Calculated properties

When triclinic TaWNb8 [#2] is calculated with PBEsol, the cell volume per atom is 17.3 Å3/atom.
We ran PBEsol on monoclinic ordered CuGaS0.5Se1.5 [#5] and found that its cell volume per atom is 20.6 Å3/atom.
We ran r2SCAN on trigonal VTiSiC3 [#156] and found that its cell volume per atom is 11.6 Å3/atom.
We ran PBEsol on zinc-blende GaP [#216] and found that its cell volume per atom is 20.1 Å3/atom. In experiments on it, the volume is 20.24 Å³/atom (diffraction).
We ran r2SCAN+rVV10 on cubic AuCu [#221] and found that its cell volume per atom is 14.3 Å3/atom. Experiment gives AuCu (P4/mmm) a volume of 14.39 Å³/atom (diffraction).
When orthorhombic Sr2Au [#58] (+2.4% equibiaxial strain in (010)) is calculated with HSE06, the cell volume per atom is 43.7 Å3/atom.
When monoclinic InSeO3F [#11] is calculated with PBEsol, the cell volume per atom is 14.9 Å3/atom.
We ran r2SCAN on GeS2 [Pna21] and found that its cell volume per atom is 24.0 Å3/atom. In experiments on GeS2 (I-42d), the volume is 22.88 Å³/atom (diffraction).